r²SCAN+rVV10 gives a Bi₃Se₃O(0001) slab (P6₃/m) (thickness t = 12.1 Å) a D(E) averaged from about 0.2 eV below to about 0.2 eV above EF of 0.366 states/eV per atom. optB86b-vdW predicts that substitutional In on the Tl site in ZrTl₂Br₆ (R3̄) (substituted fraction x = 1/8) (remark: doubtful: it includes the strain energy of another functional's geometry) has a substitutional energy of 0.3 eV. PBEsol+DMFT gives Mg25Mn2Se27 (Imm2) (close pair) a maximum long-time d-shell magnetic moment in the paramagnetic phase of 4.835 μ_B and a maximum instantaneous local moment of a d shell of 4.852 μ_B. DFT-PBEsol gives Ir₂CeGe₂ (P4/nmm) a volume per atom of 18 Å³ per atom. In experiments on it, the volume is 18.14 Å³/atom (diffraction). DFT-PBEsol predicts that NbZrN₂ (P6₃mc) has a D(E) averaged from about 0.4 eV below to about 0.4 eV above EF of 0.389 states/eV per atom. DFT-PBEsol predicts that an AlGaAu₂Ba(100) slab (P4/nmm) (thickness t = 9.2 Å) has a work function φ of 3.6 eV. DFT-PBEsol predicts that B substituting for C in Nb3SiC (Cmcm) (1 in 6) has a D(E) averaged from about 0.4 eV below to about 0.4 eV above EF of 0.422 states/eV per atom. MACE-MPA-0+D3(BJ) (machine-learned potential) gives BiCuSrS₃ (P2₁/m) a Hill shear modulus of 25.78 GPa, a Young's modulus (Voigt–Reuss–Hill average) of 66.71 GPa, a ν_VRH of 0.294, a longitudinal wave speed cL in a polycrystal of 4.031 km/s, a polycrystalline shear wave velocity of 2.178 km/s and a ΘD (elastic) of 253.6 K. PET-OMAD-S (machine-learned potential) gives AgAuScY (P4mm) (remark: without LO-TO splitting) a highest phonon wavenumber at q = 0 (without LO–TO splitting) of 207 cm⁻¹. WC predicts that a GaCo₃Ti₂(101̄0) slab (P3̄m1) (thickness t = 10.6 Å) (remark: doubtful) has a work function φ of 3.8 eV. DFT-PBEsol predicts that an IrYb(110) slab (Pm3̄m) (thickness t = 9.3 Å) has a surface energy per unit area of 1.5 J m⁻². MACE-MPA-0+D3(BJ) (machine-learned potential) predicts that AgZnCsS₂ (Cmme) has a ΘD (elastic) of 168.4 K.